## Ag2CdSiS3Te [Pc]
HSE results
mean atomic volume: 25.1 Å3/atom

## HfSn2S5Se [Cm], at 1 GPa
rev-vdW-DF2 results
mean atomic volume: 22.7 Å3/atom

## Mg3LuTi2N3O3 [C2/m]
r²SCAN results
formation energy from the elements: -2.26 eV per atom

## VW3O8 [Immm]
r²SCAN results
calculated band-gap energy: 0.00 eV

## La3RhPd2Ga3 [P-62m]
HISS+SOC results
calculated band-gap energy: 0.00 eV

## TaNi3Si5 [Imm2]
MS-PBEl results
remark: doubtful: it includes the strain energy of another functional's geometry
formation energy from the elements: -0.25 eV per atom

## ordered W1.5Mo0.5TaAl [Pm]
rSCAN results
density of states within about 0.2 eV of the Fermi energy: 0.502 states/eV per atom

## CH8N4O4Te [P-1], (100) in-plane biaxial strain of -2%
r2SCAN+D3(BJ) results
cell parameter a: 7.056 angstrom
cell length b: 6.861 angstrom
cell length c: 7.643 angstrom
density: 2.712 g/cc
average nearest-neighbor distance: 1.236 angstrom
minimum first-shell distance around N: 1.010 angstrom

## Sn2SeTe, sheet, +1% biaxial strain in its plane
HSE12s results
valence band maximum below the vacuum level: 4.61 eV

## BaCF [C2/m], +3% shear, axes [100] and [010]
r2SCANh results
calculated band-gap energy: 4.34 eV

## Ba2CoLiN [P4/mmm]
BEEF-vdW results
compression modulus: 44 GPa

## Co [Pm-3n]
r²SCAN results
mean atomic volume: 10.9 Å3/atom
measured: Co (Fm-3m): volume 11.13 Å³/atom (291 K, diffraction)

## Al6Sb5As [Cm]
LDA results
calculated direct band gap: 0.938 eV

## ordered Hf0.5Ti0.5GeO4 [C2/m], lattice fixed to that of HfSnGe2O8
GGA-PBEsol results
compression modulus: 184 GPa

## ordered Hf0.5Zr0.5Fe2 [P-3m1]
r²SCAN results
formation energy from the elements: -0.22 eV per atom

## VCo3 [P63/mmc], (0001) in-plane biaxial strain of +3%
HISS results
density of states within about 0.4 eV of the Fermi energy: 0.287 states/eV per atom

## C12H12S4 [P21/c], 8 GPa
optB88-vdW results
directional harmonic mean hole mass ⟨1/m_h*⟩⁻¹: 0.569 m₀

## Lu2Cu2SrPbS6 [Amm2], -0.75% uniaxial strain along [100]
r²SCAN results
effective mass of electrons: 0.65 m₀

## Mn3NiAl4 [Pmmm]
PBEsol+DMFT results
largest local d moment surviving at long times in the paramagnet: 2.762 μB
maximum instantaneous local moment of a d shell: 3.080 μB

## MnC4N6 [P42/mnm]
GGA-PBEsol results
remark: not the ground state
mean atomic volume: 16.2 Å3/atom
measured: MnC4N6 (Pnnm): volume 15.41 Å³/atom (diffraction)

## InSiTe3 [P-31m], (0001) in-plane biaxial strain of -0.5%
rev-vdW-DF2 results
elastic strain energy: 0.460 meV per atom
average of the two in-plane principal stresses (tension taken as positive): -0.445 GPa

## ordered AlSb0.875As0.125 [Fmm2]
r²SCAN results
formation energy from the elements: -0.29 eV per atom

## HgGaBr4 [P-1]
HSE06+D3 results
calculated band-gap energy: 3.44 eV

## Se [C2/c], +1% biaxial strain in the (001) plane
rev-vdW-DF2 results
directional harmonic mean hole mass ⟨1/m_h*⟩⁻¹: 0.976 m₀
elastic strain energy: 0.416 meV per atom
average of the two in-plane principal stresses (tension taken as positive): 0.287 GPa
measured: unstrained Se (trigonal, P3121): hole mass 1.4 m_e (density-of-states)

## CaSF [C2/m]
r²SCAN results
compression modulus: 53 GPa

## Rb2Pb2AsP [R3m], on the lattice of Cs2Pb2AsP
r²SCAN results
calculated band-gap energy: 0.52 eV

## Ni3In4Sn [P4mm], +2.25% uniaxial deformation along [110], cell otherwise fixed
r²SCAN results
remark: doubtful
density of states within about 0.2 eV of the Fermi energy: 0.473 states/eV per atom

## MgPd5Ag2 [I4/mmm]
PET-MAD-S 1.6 (machine-learned potential) results
elastic tensor component C44: 71.85 GPa
Poisson's ratio (Voigt–Reuss–Hill average): 0.363
v_L (polycrystal): 4.086 km s⁻¹
aggregate shear-wave velocity V_S: 1.895 km s⁻¹
elastic-constant Debye temperature T_D: 254.2 K

## SnSiC2 [Pmm2]
rev-vdW-DF2 results
density of states within about 0.2 eV of the Fermi energy: 0.340 states/eV per atom
Fermi velocity averaged over the Fermi surface: 6.531 10⁵ m/s

## LuHgSn2 [P4/nmm]
PET-OMAD-S (machine-learned potential) results
polycrystalline shear modulus in the Voigt-Reuss-Hill approximation: 25.95 GPa
Hill Young's modulus E_H: 68.74 GPa
elastic tensor component C11: 96.12 GPa
elastic tensor component C12: 59.98 GPa
elastic tensor component C13: 45.57 GPa
elastic tensor component C33: 94.13 GPa

## MgTa2O6 [P42/mnm], +3% uniaxial strain along [110], other dimensions held
HSE06+BSE results
BSE refractive index at 589 nm: 2.321
measured: unstrained MgTa2O6 (P42/mnm): refractive index 2.07 (in the basal plane, direct focusing in a polarizing microscope)

## HfZr2PtAu2Al3 [Amm2]
LDA results
calculated band-gap energy: 0.00 eV